First-principles data

PET-OMat-S+D3(BJ) (machine-learned potential) predicts that monoclinic Bi2SeS2 (Pm, No. 6) has a B_0 of 33 GPa.

GGA-PBE gives rhombohedral TiHfC2 (R-3m, No. 166) a lattice parameter along the a axis of 3.187 Å and a lattice constant c of 15.54 Å.

PET-OMAD-S (machine-learned potential) gives trigonal GaMoSi (P3212, No. 153) an elastic constant C44 of 101.6 GPa.

GGA-PBEsol predicts that a (1 0 0) slab of tetragonal lithium calcium germanate (Li2CaGeO4) (I-42m, No. 121) (10.3 Å film) has an ionization potential (IP) of 7.03 eV.

HSEsol predicts that a 2D sheet of trigonal WSSe (P-3m1, No. 164) (1 layer) has a calculated electronic band gap of 2.39 eV. As measured, WSSe (P3m1) has an optical gap of 1.84 eV (film, 1 layer, photoluminescence band centre).

r²SCAN gives tetragonal Al2NiPt(1 0 0) surface (I4/mmm, No. 139) (6.2 Å film) a work function Φ of 4.89 eV.

HSE06 gives trigonal InSc5N6 (P-3m1, No. 164) a calculated largest gap near E_F of 1.360 eV and a calculated HOMO-LUMO gap of 1.360 eV.

PET-OMat-S (machine-learned potential) predicts that hcp cobalt(0001) surface (5.9 Å film) has an E_surf of 2.13 J/m². Measurements on Co (β (HCP), P63/mmc) find a mean surface energy of 2.1 J/m².

GGA-PBEsol gives the (001) surface of CoNiSi2 (P21) (8.8 Å film) a work function Φ of 4.76 eV.

r²SCAN+rVV10 gives tetragonal Cu2AgNi(1 0 0) surface (I-4m2, No. 119) (7.4 Å film) (remark: doubtful: it includes the strain energy of another functional's geometry) an E_surf of 1.84 J/m².

LDA gives a neutral molybdenum antisite on the selenium site (MoSe) (next to 2 Mo and 1 W) in orthorhombic MoWSe4 (Pmma, No. 51) (24-atom cell, from the pure elements) (remark: doubtful: it includes the strain energy of another functional's geometry) a ΔE_f of 5.57 eV.

GGA-PBEsol predicts that copper incorporated on the cobalt sublattice (CuCo) (next to 4 Co, 4 Ni and 4 Pt) in tetragonal Ni3PtCo3Fe (P-4m2, No. 115) (1 in 12) has a lattice parameter along the a axis of 3.574 Å, a lattice constant c of 6.997 Å, an avg. dopant–NN distance (12 neighbors) of 2.555 Å and an atomic volume change ΔΩ/Ω_0 of 0.274 %.

GGA-PBE predicts that fluorite-type In2Au(1 1 0) surface (9.2 Å film) (remark: doubtful: it includes the strain energy of another functional's geometry) has an E_surf of 0.52 J/m².

GGA-PBE predicts that ferroelectric orthorhombic hafnia(1 0 0) surface (7.9 Å film) has a ⟨d_NN⟩ of 2.001 Å, a slab thickness between the outermost nuclei of 7.385 Å and a closest atom–atom distance of 1.966 Å.

GGA-PBEsol gives a neutral tin antisite on the tellurium site (SnTe) in rhombohedral tin(II) telluride (SnTe) (R-3m, No. 166) (under +0.75% of biaxial strain in the (0001) plane, 32-atom cell) a mean radial shift ⟨Δr⟩ of the defect's first neighbours (negative if inward) of -0.090 Å and a maximum host-atom displacement of 0.090 Å.

PET-OMat-S (machine-learned potential) gives cubic Ga3AlN4 (Pm-3m, No. 221) an E_mix (ref. AlN and GaN, both Fm-3m) of 27.77 meV/atom.

GGA-PBE gives B27 titanium monosilicide(0 1 0) surface (7.2 Å film) a density of states within about 0.2 eV of the Fermi energy of 0.678 states/eV per atom.

PBE+D3(BJ) gives rhombohedral antimony triselenide (R-3m, No. 166) a V/N of 26.2 Å³/atom. Experimentally, Sb2Se3 (Pnma) has a volume of 27.09 Å³/atom (diffraction).

WC gives rhombohedral NbZrBSi(11-20) surface (R3m, No. 160) (6.8 Å film) a work function Φ of 3.83 eV.

GGA-PBEsol gives HfTiSiGe (Pmmm) a density of states within about 0.4 eV of the Fermi energy of 0.590 states/eV per atom.

revPBE predicts that monoclinic gallium(III) oxide(0 0 1) surface (11.3 Å film) (remark: doubtful: it includes the strain energy of another functional's geometry) has an E_surf of 1.25 J/m².

GGA-PBEsol gives a neutral vacancy on the calcium sublattice (VCa) in cubic calcium fluoride (48-atom cell) a mean radial shift ⟨Δr⟩ of the defect's first neighbours (negative if inward) of 0.149 Å and a maximum host-atom displacement of 0.149 Å.

MACE-MPA-0+D3(BJ) (machine-learned potential) gives a 2D sheet of monoclinic TiZrP2Cl2 (Pm, No. 6) (1 layer) a cleavage energy E_cl of 0.32 J/m².

GGA-PBEsol gives a neutral Si interstitial in GeSi7 (P-43m) (32-atom cell, Si-rich) a ΔE_f of 3.37 eV.

GGA-PBEsol gives gallium incorporated on the silicon sublattice (GaSi) (site 5 of 7) in rhombohedral MoSi7C8 (R3m, No. 160) (3.57% Ga) (remark: doubtful: the average over energy may be far from the value at the Fermi level itself, and can even change the other way) a density of states within about 0.4 eV of the Fermi energy of 0.107 states/eV per atom.

r²SCAN+D3(BJ) predicts that rhombohedral Re3MoS4Te4 (R3m, No. 160) (remark: doubtful) has a density of states within about 0.4 eV of the Fermi energy of 0.252 states/eV per atom.

rev-vdW-DF2 gives a 2D sheet of hexagonal boron nitride (BN) (P-6m2, No. 187) (3 layers) an ionization potential (IP) of 5.95 eV.

PBE+D3(BJ) predicts that a sheet of In2SeS (P63mc) (1 layer) has a calculated electronic band gap of 1.77 eV.

GGA-PBE predicts that a (110) thin film of SnAuLu (about 7 Å thick, with Zn for the outermost Au) has an ionization potential (IP) of 4.11 eV.

rigid-ion Morse (force field) gives cubic TiZrSrBaO6 (F-43m, No. 216) a V/N of 13.4 Å³/atom.

PBE+D3(BJ) predicts that a sheet of InGaSe2 (P3m1) (1 layer) has a directionally averaged hole effective mass (harmonic mean) of 3.438 mₑ.

GGA-PBEsol predicts that a (10-10) film of NiCdSn2 (about 7 Å thick (on the ordered crystal's own axes), with Ge for the outermost Sn) has a density of states within about 0.2 eV of the Fermi energy of 0.491 states/eV per atom.